Crystal; Symmetry; Case; Method; Remark; Result; experiment
Sc4YAl3N8; R3m; -; PBEsol; -; computed E_g (direct) 1.193 eV; -
cubic CoGaMn₂; F4̄3m; -; PBEsol; doubtful; net magnetic moment μ 0.51 μ_B/atom; saturation moment per atom = 0.505 μB (polycrystal, SQUID magnetometry at 5 K in 5 T)
tetragonal As₄GeHg₂Si; I4̄; uniaxially strained by +1% along [001]; SOGGA; -; lowest zone-center optical phonon frequency (negative if imaginary) 23.07 cm-1; -
orthorhombic O₂SrZn; Pnma; -; r2SCAN; -; "average lattice thermal conductivity at 300 K 5.016 W m-1 K-1; average κ_L at 300 K (isotopically pure) 5.062 W m-1 K-1"; -
CoPt3Si8; Pm-3m; -; MACE-MPA-0 (machine-learned potential); -; cell volume per atom 15.6 Å³/atom; -
monoclinic Ge₅SSe₂Te₂; Cm; -; PET-MAD-S 1.6 (machine-learned potential); -; heat of formation -0.11 eV atom⁻¹; -
orthorhombic Al₃IrRh₂Ru₃Ti₃; Imm2; -; r2SCAN; -; "highest Γ-point phonon frequency of the simulation cell 370.2 cm-1; mixing energy relative to TiRuRhAl and TiRuIrAl in the F4̄3m structure 0.507 meV atom⁻¹"; -
orthorhombic CNbV; Cmmm; -; r²SCAN-L; -; electronic DOS in a window of about ±0.2 eV centered on the Fermi energy 0.635 states/eV per atom; -
VTa2B2; P4/mbm; -; HSE06; -; cell volume per atom 11.6 Å³/atom; -
NaLiBe2Bi2; P-3m1; -; PBEsol; doubtful; Poisson's ratio (Voigt–Reuss–Hill average) 0.317; -
hexagonal BPt; P6₃/mmc; -; PBEsol; without LO-TO splitting; ω_max(Γ) 658 cm-1; -
B2 MnNi; Pm3̄m; uniaxially strained by +1.5% along [111]; MACE-MPA-0 (machine-learned potential); -; lowest zone-center optical phonon frequency (negative if imaginary) 208.4 cm-1; -
orthorhombic Mg₂S₃TeZn₂; Amm2; 4 GPa; PBEsol; -; lowest zone-center optical phonon frequency (negative if imaginary) 35.93 cm-1; -
cubic double perovskite MnO₆Sr₂Te; -; -; PBEsol; not the ground state; net magnetic moment μ 0.50 μ_B/atom; -
V3Mo2Pd; P4/mmm; -; r²SCAN-L; doubtful: it includes the strain energy of another functional's geometry; heat of formation -0.09 eV atom⁻¹; -
cubic Ca₄Ni; Pm3̄m; -; PET-OMat-S (machine-learned potential); -; "speed of sound (longitudinal, polycrystalline) 4.644 km s⁻¹; v_t (polycrystal) 2.751 km s⁻¹; Debye temperature from elastic constants 279.1 K"; -
monoclinic BrCl₅Cs₂Pb₂; Cm; -; HSE06; -; computed band gap E_g 4.05 eV; -
KBrF2; P63/mmc; on the lattice of RbBrF2; BEEF-vdW; without LO-TO splitting; ω_max(Γ) 450 cm-1; -
AuAlSe2O8; C2/m; -; r²SCAN+D3(BJ); -; computed E_g (direct) 2.385 eV; -
tetragonal PdRh₂Zn₃; P4/mmm; biaxial ε_∥ = -0.5%, (100) plane; PBEsol; -; cell volume per atom 13.3 Å³/atom; -
tetragonal GaInTe₂; P4/mmm; 6 GPa; LDA; -; computed band gap E_g 0.00 eV; -
tetragonal NbTa₂W₅; I4/mmm; -; PBEsol; -; "lowest zone-center optical phonon frequency (negative if imaginary) 141.1 cm-1; ab-plane electron-phonon resistivity at 300 K 3.756 μΩ cm; c-axis resistivity due to electron-phonon scattering at 300 K 3.724 μΩ cm; electron-phonon interaction constant lambda 0.197; electron mean free path at 300 K 23.14 nm"; -
rhombohedral BaO₆Se₂Sr; R3̄; uniaxially strained by +0.5% along [11̄00]; PBEsol; -; "elastic strain energy 0.088 meV atom⁻¹; longitudinal stress in uniaxial tension (+) or compression (−) 0.324 GPa"; -
wurtzite MgTe; -; biaxial ε_∥ = +0.75%, (0001) plane; WC; -; "elastic strain energy 0.560 meV atom⁻¹; ⟨σ_∥⟩ (tension positive) 0.425 GPa"; -
Na3TeH; Pm-3m; -; PET-OMat-S (machine-learned potential); -; cell volume per atom 21.6 Å³/atom; -
rhombohedral Ge₅S₂Se₂Te; R3m; -; PET-OMat-S (machine-learned potential); -; cell volume per atom 23.6 Å³/atom; -
BaSrTiSe4; P21/m; -; SCAN+rVV10; -; electron band mass 1.31 m0; -
Zr4In2BN; P-3m1; -; MACE-MPA-0 (machine-learned potential); -; "G_H 54.32 GPa; E_VRH 140.7 GPa; C11 181.5 GPa; C12 80.82 GPa; C13 78.85 GPa; C33 188.1 GPa"; -
TeZn; -; biaxial ε_∥ = +1.5%, (111) plane; PBEsol; -; "lowest zone-center optical phonon frequency (negative if imaginary) 173.1 cm-1; average lattice thermal conductivity at 300 K 19.09 W m-1 K-1; 300 K lattice thermal conductivity (LTC) transverse to the c axis 18.66 W m-1 K-1; c-axis phonon thermal conductivity κ_ph at T = 300 K 19.94 W m-1 K-1; average κ_L at 300 K (isotopically pure) 19.98 W m-1 K-1"; "unstrained TeZn (F-43m): thermal conductivity = 0.18 W/(cm K) (300 K, lattice part), thermal conductivity = 18 W/(m K) (300 K); unstrained TeZn (cubic, F-43m): thermal conductivity = 0.18 W/(cm K) (300 K)"
IrBiS; P213; -; LDA; -; cell volume per atom 19.0 Å³/atom; -
trigonal GeInS₃; P3̄1m; -; r²SCAN+D3(BJ); -; "unit-cell edge length a 6.294 Å; lattice parameter c 6.547 Å; crystallographic density D_x 4.193 g/cm3; average distance from each atom to its closest neighbor 2.312 Å"; -
hexagonal BaRh₂Zn₃; P6/mmm; -; SevenNet-0 (machine-learned potential); doubtful: it relaxed to a cell whose proportions differ from the given one's by over 8%; cell volume per atom 19.7 Å³/atom; -